BPS4 (I222): calculated and measured properties

Volume. Calculations give 21.54 Å³/atom with rev-vdW-DF2, 20.94 Å³/atom with HSE06+D3, 21.55 Å³/atom with r2SCAN+D3(BJ), 21.52 Å³/atom with optB86b-vdW, 21.73 Å³/atom with the RPA on the volume (on r2SCAN's orbitals), 23.77 Å³/atom with r2SCAN, 21.95 Å³/atom with r2SCAN+D4, 23.87 Å³/atom with r2SCANh, 20.68 Å³/atom with vdW-DF-C09, 20.21 Å³/atom with PBEsol+D3, 21.3 Å³/atom with PET-OMat-S+D3(BJ) (machine-learned potential), 21.15 Å³/atom with PBE+D3(BJ) and 21.7 Å³/atom with r2SCAN+rVV10. In the lab it is 22.15 Å³/atom (diffraction).

Density. Calculations give 1.97 g/cm³ with r2SCANh, 2.19 g/cm³ with optB86b-vdW, 2.14 g/cm³ with r2SCAN+D4, 1.98 g/cm³ with r2SCAN, 2.183 g/cm³ with r2SCAN+D3(BJ), 2.17 g/cm³ with r2SCAN+rVV10, 2.25 g/cm³ with HSE06+D3, 2.225 g/cm³ with PBE+D3(BJ) and 2.18 g/cm³ with rev-vdW-DF2. Experiment gives 1.98 g/cm³ (α, orthorhombic, experimental, not X-ray) and 2.12 g/cm³ (α, orthorhombic, calculated from measured lattice parameters, X-ray).